Ca5(PO4)3F (P63/m): calculated and measured properties

C13. Calculations give 65.8 GPa with hybrid DFT (HSE06), 62.1 GPa with BLYP, 68.2 GPa with r²SCAN+rVV10, 62.3 GPa with revTPSS, 67.9 GPa with r²SCAN+D4, 65.8 GPa with B3LYP, 68.8 GPa with r²SCAN0, 67 GPa with DFT (r2SCAN), 62.4 GPa with DFT (PBE), 64.9 GPa with MS2, 55.9 GPa with RPBE, 64.4 GPa with AM05, 66 GPa with PBE0 and 57.2 GPa with BEEF-vdW. In the lab it is 63.11 GPa (ultrasonic), 57.5 GPa (fluorapatite, single crystal, 298 K), 56 GPa (fluorapatite, 298 K) and 63.1 GPa (by ultrasound, on a single crystal).

Volume. Calculations give 12.54 Å³/atom with PBE0, 12.83 Å³/atom with B3LYP, 12.55 Å³/atom with revPBE+D3, 11.79 Å³/atom with DFT (LDA), 12.87 Å³/atom with DFT (PBE), 12.56 Å³/atom with hybrid DFT (HSE06), 12.42 Å³/atom with DFT (r2SCAN), 12.16 Å³/atom with HSEsol, 12.49 Å³/atom with LAK, 12.32 Å³/atom with DFT (PBEsol), 12.47 Å³/atom with AM05, 13.01 Å³/atom with BEEF-vdW, 12.37 Å³/atom with vdW-DF3-opt2 and 12.28 Å³/atom with r²SCAN0. In the lab it is 12.51 Å³/atom (diffraction).

Lattice constant c. Calculations give 6.868 Å with hybrid DFT (HSE06), 6.855 Å with vdW-DF3-opt2, 6.886 Å with B3LYP, 6.895 Å with rVV10, 6.861 Å with vdW-DF-cx, 6.913 Å with DFT (PBE), 6.844 Å with DFT (PBEsol), 6.866 Å with PBE0, 6.867 Å with rev-vdW-DF2, 6.856 Å with SCAN, 6.853 Å with AM05, 6.864 Å with DFT (r2SCAN), 6.762 Å with DFT (LDA) and 6.933 Å with BEEF-vdW. In the lab it is 6.878 Å (fluorapatite, single crystal, natural mineral, minor REE and Cl) and 6.89 Å (diffraction).